{"compound": "seleninyl fluoride (SeOF₂)", "space_group": "Pca2₁, orthorhombic", "system": "at 4 GPa", "method": "r2SCAN+D4", "volume [Å³/atom]": 13, "experiment": "SeOF2 (Pca21) at ambient pressure: volume = 16.44 Å³/atom (diffraction)"}
{"compound": "Ti2ZrS4Se2", "space_group": "P3m1", "method": "HSE06+D3(BJ)", "calculated bandgap energy [eV]": 0.3}